Simulation summary

Calculations on triclinic Cs2Ru(NO)(C2O4)Cl3 (P-1) with r2SCAN yield an electron m* at 7° relative to the a axis of 4.8 m_0 and an electron effective mass m* along a direction tilted 7° from the reciprocal axis b* of 16 m_0. With HSE06, we obtain for rhombohedral KHf2(AsO4)3 (R-3c) a theoretical Eg^dir of 6.28 eV, a theoretical fundamental gap including spin–orbit effects of 6.28 eV and a theoretical smallest direct gap including spin–orbit coupling (SOC) of 6.28 eV. With r2SCAN+rVV10, we obtain for hexagonal Eu(SH)Br (P6_3mc) an effective DOS Nv (T = 300 K) of 3.5e+21 per cm³ and an E(VB) − E(VB−1) in the spin channel of the valence-band maximum of 0.00 eV. Experimentally, BaRuO3 (Pm-3m) has a saturation moment per atom of 0.16 μB (3C cubic perovskite). Calculations on 3C-BaRuO3 with r2SCAN yield a net magnetic moment μ of 0.45 Bohr magnetons per atom. Calculations on monoclinic Sc2FeGeSi (C2/m) with r2SCAN yield a volume per atom of 17.1 A^3/atom. With r2SCAN, we obtain for orthorhombic BaSeO3 (Pnma) a hole effective mass along [001] of 1.7 m_0, a hole effective mass along the b axis of 4.4 m_0 and a mh* (∥ a) of 6.5 m_0. Calculations on CsRb2CaF5 (Immm) with r2SCAN + spin-orbit coupling yield an energy separation of the spin-split valence bands of 0.00 meV, a spin-splitting coefficient αVB of 0.00 eV Å, a spin-splitting energy ΔE (CB) of 0.00 meV and a spin-splitting coefficient α for conduction electrons of 0.00 eV Å. With r2SCAN, we obtain for SrRhIrGe2 (P4/nmm) (remark: metallic, and in good metals electrons carry most of the heat) a ratio of bulk modulus to shear modulus of 3.15, a longitudinal sound velocity of 4.42 km/s, a shear wave velocity of 2.09 km/s, an average sound speed v_avg of 2.35 km/s, a Debye temperature TD of 263 K and a minimum lattice thermal conductivity of 0.68 W/m·K. Calculations on monoclinic Au6ZnGa2 (C2/m) with r2SCAN yield a plasma energy of 6.35 eV, a square root of the mean-square Fermi velocity of 9.95 ×10⁵ m/s, a product of resistivity and mean free path of 12.6 ×10⁻¹⁶ Ω m², a minimum plasma energy ħω_p of 5.52 eV, a plasma frequency along the direction where it is highest of 7.40 eV and a figure of merit ρλ along the optimal transport axis of 9.61 ×10⁻¹⁶ Ω m². Calculations on orthorhombic LaCo3Si2 (Imma) with r2SCAN yield a shortest Co–Si bond length of 2.30 Å and a shortest La–Co bond length of 2.98 Å. Calculations on tetragonal HfRh4Zn2Ga (P4/mmm) with r2SCAN yield a volume per atom of 14.2 A^3/atom. Calculations on Sc2Mg2IrIn6 (P4/mmm) with r2SCAN yield a C11 of 133 GPa, a C12 of 31.7 GPa, a C13 of 54.7 GPa, a C33 of 118 GPa, a C44 of 48.2 GPa and a C66 of 40.9 GPa. Calculations on monoclinic Ca2Cu2ZrS5 (C2/m) with r2SCAN yield a C46 of 7.5 GPa. With r2SCAN, we obtain for orthorhombic BaSrPt2Sn4 (Amm2) an absorptive part of the interband relative permittivity at 0.5 eV of 29, an absorptive part of the interband relative permittivity at 0.75 eV of 29, an absorptive part of the interband relative permittivity at 1 eV of 21, an absorptive part of the interband relative permittivity at 1.25 eV of 13, an absorptive part of the interband relative permittivity at 1.5 eV of 12 and an absorptive part of the interband relative permittivity at 2 eV of 13. Calculations on Ag2RuO4 (Pnma) with r2SCAN yield an electron band mass of 2.90 m_0. With r2SCAN, we obtain for tetragonal Mg3Ag4In (P4/mmm) a real part of the dielectric function at 633 nm of -6.1 and a dielectric loss factor ε″ at 633 nm wavelength of 28.